In the lab, unstrained Fe (Im-3m) shows a band gap of 0 eV (a metal, no gap). Calculations on hcp Fe [P6$_3$/mmc, #194] (+2.4% shear strain between [11-20] and [1-100]) with MN12-SX yield a computed band-gap energy of 0.00 eV.
Calculations on CTe$_{14}$ [R$\bar{3}$m, #166] with SevenNet-l3i5+D3(BJ) (machine-learned potential) yield an atomic volume of 35.2 Å3/atom.
Calculations on CoNiW$_2$P$_4$ [P$\bar{3}$m1, #164] (+4.5% shear strain between [0001] and [1-100]) with DFT-LDA yield a computed band-gap energy of 0.00 eV.
Calculations on SnSeO [P3$_1$, #144] with mBJ yield a direction-averaged hole mass m$_h$ (harmonic mean) of 1.780 m_e.
With GGA-PBEsol, we obtain for ScAsS2 [C2/c] a heat of formation of -1.02 eV per atom.
Calculations on Sr$_2$UMnO$_6$ [Fm$\bar{3}$m, #225] with r2SCAN meta-GGA yield a largest atomic spin magnetic moment of 3.293 Bohr magnetons.
When unstrained GeO2 (rutile, P42/mnm) is measured, the band gap is 4.68 eV. Calculations on cristobalite-type GeO$_2$ [P4$_1$2$_1$2, #92] (-2.4% uniaxial strain along [110], other dimensions held) with HSE06 hybrid DFT yield a computed minimum direct band gap of 5.334 eV and a direction-averaged hole mass m$_h$ (harmonic mean) of 2.549 m_e.
With r2SCAN meta-GGA, we obtain for Fe$_7$Pt [Pmmm, #47] a N(E) within ~0.2 eV of E$_F$ of 0.448 states/eV per atom, a spin polarization ratio near the Fermi energy of -41.75 %, a Hill-averaged shear modulus G$_H$ of 76.66 GPa, a Hill Young's modulus E$_H$ of 202.8 GPa, a largest atomic spin magnetic moment of 3.064 Bohr magnetons and a Poisson's ratio (Hill) of 0.323.
Calculations on NaBe$_4$As$_3$ [R$\bar{3}$m, #166] with r2SCAN meta-GGA yield an atomic volume of 16.0 Å3/atom.
With TPSS, we obtain for Ru$_9$Co [P$\bar{6}$m2, #187] a magnetic moment of 0.14 Bohr magnetons per atom.
With PET-OMat-S (machine-learned potential), we obtain for MgZn$_4$S$_3$Se$_2$ [Imm2, #44] a lowest zone-centre optic mode frequency (negative when imaginary) of 49.85 cm-1.
With Stillinger-Weber (force field), we obtain for Zn$_6$Te$_5$S [I222, #23] (remark: doubtful: it relaxed to a cell whose proportions differ from the given one's by over 8%) an incompressibility of 85 GPa.
Calculations on FeRhAu [P4/nmm, #129] with GGA-PBEsol yield a heat of formation of 0.06 eV per atom.
With vdW-DF3-opt2, we obtain for Rh$_5$Ge [C2/m, #12] a N(E) within ~0.2 eV of E$_F$ of 1.186 states/eV per atom.
With WC, we obtain for Co$_2$TaSi$_2$ [I4/mmm, #139] a computed band-gap energy of 0.00 eV.
Calculations on CrRuP [Pnma, #62] with r2SCAN meta-GGA yield an atomic volume of 13.4 Å3/atom.
Calculations on NbTiMoO$_6$ [P3m1, #156] with r2SCAN+rVV10 (remark: doubtful: it includes the strain energy of another functional's geometry) yield a heat of formation of -2.42 eV per atom.
Calculations on Sc$_2$TaC$_2$ [C2/c, #15] (-3% biaxial strain in the (001) plane, other dimensions held) with r2SCAN meta-GGA yield a N(E) within ~0.2 eV of E$_F$ of 0.327 states/eV per atom, an E$_{strained}$ − E$_{unstrained}$ of 32.16 meV atom⁻¹ and a mean biaxial stress (tension positive) of -12.67 GPa.
Calculations on Po3AsP [P2/c] (+0.75% biaxial strain in the (100) plane) with r2SCAN+D3(BJ) yield an atomic volume of 29.8 Å3/atom.
With N12, we obtain for C$_{10}$H$_8$P$_3$O$_6$V [C2, #5] (remark: doubtful) an electron effective mass m* of 5.69 m_e.
With BEEF-vdW, we obtain for CaHfPb2O6 [F-43m] an electron effective mass m* of 0.38 m_e.
With MS-B86bl, we obtain for NbCoNiAl [P4/nmm, #129] a N(E) within ~0.4 eV of E$_F$ of 0.515 states/eV per atom and a spin polarization ratio near the Fermi energy of -20.41 %.
With r2SCAN meta-GGA, we obtain for U2PN2 [I4/mmm] a computed band-gap energy of 0.00 eV.
With PET-OMat-S (machine-learned potential), we obtain for Mg$_4$PdCu$_2$ [R$\bar{3}$m, #166] an incompressibility of 59 GPa.
With SG4, we obtain for Sc$_4$AuAg$_2$Cd [R$\bar{3}$m, #166] (+2% uniaxial strain along [0001]) a N(E) within ~0.2 eV of E$_F$ of 0.887 states/eV per atom.
Calculations on LaPtPb2Si [I4mm] (+2.4% uniaxial strain along [110], other dimensions held) with optB88-vdW yield a N(E) within ~0.2 eV of E$_F$ of 0.410 states/eV per atom, an E$_{strained}$ − E$_{unstrained}$ of 4.021 meV atom⁻¹ and a tension-positive uniaxial stress of 1.897 GPa.
With r2SCAN meta-GGA, we obtain for Ga$_2$Al$_4$N$_3$P$_3$ [Cm, #8] (+2% biaxial strain in the (100) plane) an E$_{strained}$ − E$_{unstrained}$ of 9.379 meV atom⁻¹ and a mean biaxial stress (tension positive) of 4.948 GPa.
In the lab, SrTiO3 (Pm-3m) shows an electron mass of 1.5 mₑ (a cyclotron mass, at a low temperature, by quantum oscillations, on electron-doped single crystals). With r2SCAN meta-GGA, we obtain for cubic SrTiO$_3$ [Pm$\bar{3}$m, #221] (+4.5% shear strain between [001] and [110]) an electron effective mass m* of 0.60 m_e.
With r2SCAN meta-GGA, we obtain for α′-Ga$_2$S$_3$ [Cc, #9] (+3.6% biaxial strain in the (001) plane, other dimensions held) an electron effective mass m* of 0.30 m_e.
Calculations on V$_4$O$_9$ [Pnma, #62] (+1.5% uniaxial strain along [010]) with DFT-LDA yield a magnetic moment of 0.13 Bohr magnetons per atom.
With r2SCAN meta-GGA, we obtain for V$_3$Cr$_3$Ge$_2$ [R32, #155] (-0.8% biaxial strain in the (0001) plane) a N(E) within ~0.2 eV of E$_F$ of 0.463 states/eV per atom, an E$_{strained}$ − E$_{unstrained}$ of 2.187 meV atom⁻¹ and a mean biaxial stress (tension positive) of -3.458 GPa.
Calculations on PtRu$_5$Al$_6$ [Cmmm, #65] with PET-OMat-S (machine-learned potential) yield an atomic volume of 13.6 Å3/atom.